At the r2SCAN level, KAs4O6(N3) (P6/mmm) shows an energy above the hull (EAH) of 99 meV atom⁻¹, a cohesive energy E_c of 4.11 eV atom⁻¹ and a calculated density of 3.49 g/cc.

At the r2SCAN level, PrCoAl4 intermetallic (Pmma) shows a real permittivity ε′ at 633 nm of 2.3 and an imaginary relative permittivity (2nk) at 633 nm of 24.

At the r2SCAN level, barium rhodium arsenide (BaRh4As12) (Im-3) shows a NN Rh–As separation of 2.49 Å and a NN Ba–As separation of 3.31 Å.

At the r2SCAN level, Y(SeO3)Cl (Pnma) shows an Y 4d orbital occupancy per atom of 1.2, an Y 4d-band center vs. VBM (occupied states) of -2.62 eV, a Se 4p orbital occupancy per atom of 2.1, a Se 4p-band center vs. VBM (occupied states) of -4.54 eV, a Cl 3p orbital occupancy per atom of 5.5 and a Cl 3p-band center vs. VBM (occupied states) of -1.15 eV.

At the r2SCAN level, Zr2CoPdCu intermetallic (P21/m) shows an average Bader volume per Zr atom of 14.6 Å^3, an average Bader volume per Co atom of 15.8 Å^3, an average Bader volume per Pd atom of 23.0 Å^3 and an average Bader volume per Cu atom of 15.1 Å^3.

At the r2SCAN shifted to the HSE06 gap level, potassium phosphinate (C2/c) shows an E_onset (direct absorption, α = 1/μm) of 7.13 eV, a calculated excess of the optical onset over the energy gap of 0.40 eV, an E_onset (direct absorption, α = 10/μm) of 7.56 eV, a direct optical absorption coefficient α at λ = 589 nm of 0.00 per μm and an ideal solar cell efficiency for a 0.5 μm thick absorber with direct absorption only of 0.0 %.

At the r2SCAN level, SrCa2Mg2 intermetallic (P4/mbm) shows a 4d-projected local density of states at the Fermi level per eV per strontium atom of 1.15 and a 3d-projected local density of states at the Fermi level per eV per calcium atom of 0.91.

According to r2SCAN, titanium niobium sulfide (TiNb2S4) (C2/m) has a ρλ product along the least favorable axis of 107 ×10⁻¹⁶ Ω m² and a spin polarization of the current of 6 %.

According to r2SCAN, KMoTeO6 (P-31c) has a formation energy of -1.68 eV atom⁻¹.

According to r2SCAN, Y6Co2Zn (Immm) has a B_0 of 53 GPa.

At the r2SCAN level, palladium platinum boride (Pd4Pt2B) (Fddd) shows a calculated band gap in the presence of spin-orbit coupling of 0.00 eV.

At the r2SCAN level, Ta2Se3 (C2/m) shows a B_0 of 64 GPa.

According to r2SCAN, Rb3Rh2O4 (Cmcm) has an effective mass of electrons along the crystallographic c axis of 3.5 m_0.

According to r2SCAN, Cr2Mn4Zn3C3 (C2/c) has a Cr 3d orbital occupancy per atom of 5.2, an E_F-referenced center of mass of the occupied Cr 3d partial DOS of -2.47 eV, a Mn 3d orbital occupancy per atom of 5.7, an E_F-referenced center of mass of the occupied Mn 3d partial DOS of -2.75 eV, a Zn 3d orbital occupancy per atom of 10 and an E_F-referenced center of mass of the occupied Zn 3d partial DOS of -7.36 eV.

At the r2SCAN+U level, Pb2V3O9 (P1) shows an average Pb Bader charge of 1.53 e, an average V Bader charge of 2.25 e and an average O Bader charge of -1.09 e.

Experiment gives C3H9Li2NO7S (P-1) a volume of 9.17 Å³/atom (296 K, diffraction). According to r2SCAN+rVV10, C3H9Li2NO7S (P-1) has a mean atomic volume of 8.7 Å3/atom.